Task: estimate the hybrid DFT (HSE06) result for WOBr4 [I4].
Answer: calculated minimum vertical gap between the valence and conduction bands 1.81 eV and calculated electronic band gap Eg with SOC included 1.58 eV

Task: estimate the hybrid DFT (HSE06) result for orthorhombic ScGeAsS₂ [Pmn2₁].
Answer: calculated minimum vertical gap between the valence and conduction bands 1.99 eV

Task: estimate the hybrid DFT (HSE06) result for orthorhombic ZnCs₄SbCl₃ [Pmn2₁].
Answer: calculated minimum vertical gap between the valence and conduction bands 1.18 eV, calculated electronic band gap Eg with SOC included 1.13 eV, crystallographic density Dx 3.63 g cm⁻³ and energy above the lowest-energy combination of other phases 38 meV atom⁻¹

Task: estimate the DFT (r2SCAN) result for SrZnPF [P4/nmm].
Answer: calculated minimum vertical gap between the valence and conduction bands 1.19 eV

Measurements on NaSbS2 (alloy, Fm-3m) find a smallest direct gap of 2.0 eV (film, optical absorption).
Task: estimate the hybrid DFT (HSE06) result for monoclinic sodium antimony disulfide [C2/c].
Answer: calculated minimum vertical gap between the valence and conduction bands 1.58 eV

Q: What does hybrid DFT (HSE06) give for orthorhombic PtRb₂Te₂ [Immm]?
A: The calculated minimum vertical gap between the valence and conduction bands is 2.29 eV.

Q: What does r2SCAN+rVV10 give for GaPSeS3 [P21/c]?
A: The calculated minimum vertical gap between the valence and conduction bands is 2.18 eV.

Q: What does hybrid DFT (HSE06) give for CsLuS2 [R-3m]?
A: The calculated minimum vertical gap between the valence and conduction bands is 3.78 eV.

Q: What does hybrid DFT (HSE06) give for monoclinic Li₂BiO₃H [P2₁/m]?
A: The calculated minimum vertical gap between the valence and conduction bands is 1.97 eV.

Task: estimate the hybrid DFT (HSE06) result for LiAu2PS4 [I222].
Answer: calculated minimum vertical gap between the valence and conduction bands 1.99 eV

Q: What does DFT (r2SCAN) give for tetragonal LaPbO₂Cl [P4/mmm]?
A: The calculated minimum vertical gap between the valence and conduction bands is 3.52 eV.

Task: estimate the DFT (r2SCAN) result for triclinic OsBaNaH₇ [P1].
Answer: calculated minimum vertical gap between the valence and conduction bands 3.14 eV

Task: estimate the hybrid DFT (HSE06) result for double perovskite MgLa₂GeO₆.
Answer: calculated minimum vertical gap between the valence and conduction bands 6.11 eV

Q: What does hybrid DFT (HSE06) give for monoclinic AlPbF₅ [P2₁/m]?
A: The calculated minimum vertical gap between the valence and conduction bands is 6.98 eV and the calculated electronic band gap Eg with SOC included is 6.51 eV.

Task: estimate the hybrid DFT (HSE06) result for Cs2Cu2HfSe4 [C222].
Answer: calculated minimum vertical gap between the valence and conduction bands 3.02 eV

Task: estimate the DFT (r2SCAN) result for cubic ordered Ba₀.₇₅Ca₀.₂₅Br₂ [P4̄3m].
Answer: calculated minimum vertical gap between the valence and conduction bands 5.18 eV